Cs3Bi2I6Cl3 (space group P-3m1) by revTPSS → ΔE_f -1.18 eV per atom
C15 HfZn2 (space group Fd-3m) by PBEsol → longitudinal elastic wave velocity 4.43 km/s, shear sound velocity 2.46 km/s, θ_D 325 K [experiment: Debye temperature = 289 K (calorimetric, low-temperature thermal measurement)]